First-principles data

Measurements on MgZn2O3 (alloy, P63mc) find a band gap of 3.99 eV (film, optical transmission). With HSE06@PBE, we obtain for MgZn$_2$O$_3$ (space group Cm) a calculated bandgap of 3.15 eV. With B3LYP, we obtain for TiSiO4 (space group P-6m2) (+0.5% uniaxial strain along [11-20]) a calculated bandgap of 5.67 eV. With GGA-PBEsol, we obtain for In$_3$AsSb$_2$ (space group P3m1) (fixed Ga$_3$AsSb$_2$ cell) a calculated bandgap of 0.00 eV. With DFT-LDA, we obtain for Cs$_2$SnSe$_3$ (space group C2/m) a calculated bandgap of 1.67 eV. Calculations on Sn$_2$Bi$_2$Te$_5$ (space group Cm) (fixed Ge$_2$Bi$_2$Te$_5$ cell) with HSE03 yield a calculated bandgap of 0.00 eV. Calculations on KScTi$_2$O$_6$ (space group P4/mmm) with r²SCAN yield a calculated bandgap of 1.75 eV. With HSE06@PBE, we obtain for Cd3ZnS2Se2 (space group Pm) a calculated bandgap of 1.45 eV. Calculations on Ge$_4$Si$_5$C$_5$ (space group Cm) (-3.6% axial strain in the [100] direction) with GGA-PBEsol yield a calculated bandgap of 0.00 eV. Experiment gives Pb0.5Sr0.5TiO3 (alloy) an optical gap of 3.55 eV (film). With HSE, we obtain for SrPbTi2O6 (space group P4/mmm) a calculated bandgap of 3.23 eV. With HSE06@PBE, we obtain for NaLiB2F8 (space group Amm2) (+1% biaxial strain in the (010) plane) a calculated bandgap of 10.38 eV. Measurements on unstrained SiO2 (quartz, P3121) find a band gap of 9.0 eV (approximate). With HSE06@PBE, we obtain for alpha-quartz SiO2 (space group P3221) (-1.2% uniaxial strain along [0001]) a calculated bandgap of 7.55 eV. Experimentally, PtSi (phase not stated) has a band gap of 0 eV (metallic, no gap). Calculations on platinum silicide (space group P4/nmm) with r²SCAN yield a calculated bandgap of 0.00 eV. Calculations on HYO2 (space group Pmn21) with PBE0@PBE yield a calculated bandgap of 7.19 eV. Measurements on unstrained TiO2 (rutile, P42/mnm) find a band gap of 3.0 eV. Calculations on rutile (titania) (biaxial ε$_∥$ = -1.2%, (100) plane) with GFN1-xTB (tight binding) yield a calculated bandgap of 1.48 eV. With HSE, we obtain for Sn$_8$S$_7$Se (space group Fmm2) (fixed Pb$_8$S$_7$Se cell) a calculated bandgap of 1.22 eV. With GGA-PBEsol, we obtain for La$_2$V$_2$O$_9$ (space group C2/m) (under an applied pressure of 5 GPa) (remark: doubtful: the gap is so narrow that the bands may be crossed or inverted) a calculated bandgap of 0.02 eV. Calculations on MoMn (space group Cmmm) (+1% uniaxial strain along [100], other dimensions held) with DFT-LDA yield a calculated bandgap of 0.00 eV. When LaGaO3 (Pnma) is measured, the band gap is 4.4 eV. Calculations on cubic perovskite lanthanum gallate with GW (G0W0@PBE) yield a calculated bandgap of 4.57 eV. Calculations on Co2PdPtCu4 (space group P4mm) (+1.5% biaxial strain in the (001) plane) with WC yield a calculated bandgap of 0.00 eV. With GGA-PBEsol, we obtain for InGa4P5 (space group I-4m2) a calculated bandgap of 1.31 eV. Calculations on a sheet of CdSnS3 (+1.5% biaxial strain in its plane) with r²SCAN yield a calculated bandgap of 0.00 eV. Calculations on SnSi$_2$O$_6$ (space group C222) with GGA-PBE yield a calculated bandgap of 3.51 eV. When MgSe (F-43m) is measured, the band gap is 4.05 eV (zinc blende, 300 K). Calculations on zinc-blende magnesium selenide with GW (G0W0@PBE) yield a calculated bandgap of 4.14 eV. Calculations on WMoS3Te (space group P3m1) (+1% biaxial strain in the (0001) plane) with GW (G0W0@LDA) yield a calculated bandgap of 0.87 eV. Calculations on SrLa$_3$As$_3$S (space group P-6m2) with r²SCAN yield a calculated bandgap of 0.95 eV. With GGA-PBE, we obtain for Rb4RhAuC4 (space group P-3m1) a calculated bandgap of 0.64 eV. Calculations on Sr$_2$MgSn$_2$O$_7$ (space group P-42$_1$m) with HSE03 yield a calculated bandgap of 3.70 eV. Calculations on In$_4$NSb$_3$ (space group Cm) with GGA-PBEsol yield a calculated bandgap of 0.00 eV. When Bi2O3 (P21/c) is measured, the band gap is 2.8 eV (α, monoclinic). With r²SCAN, we obtain for bismite (bismuth(III) oxide) a calculated bandgap of 2.69 eV. With GW (G0W0@PBE), we obtain for calcium hafnium sulfide (space group P3m1) a calculated bandgap of 2.20 eV. With rev-vdW-DF2, we obtain for a two-dimensional structure of thallium(I) iodide a calculated bandgap of 2.67 eV. Calculations on LiInBr$_2$I$_2$ (space group P2/m) with DFT-LDA yield a calculated bandgap of 1.28 eV.